Q: What does r²SCAN give for Cu3PS4 [Pmn2_1, No. 31]?
A: The volume is 17.1 Å³/atom.
When it is measured, the volume is 17.52 Å³/atom (diffraction).

Q: What does GFN1-xTB (tight binding) give for rutile (TiO2) (at 7.5 GPa)?
A: The volume is 8.8 Å³/atom.
When TiO2 (P42/mnm) at ambient pressure is measured, the volume is 10.41 Å³/atom (diffraction).

Task: estimate the PET-OMat-S (machine-learned potential) result for Ge4Sn [C2/m, No. 12].
Answer: volume 26.3 Å³/atom

Q: What does PBEsol give for CdHgAsBr [R3m, No. 160]?
A: The volume is 30.8 Å³/atom.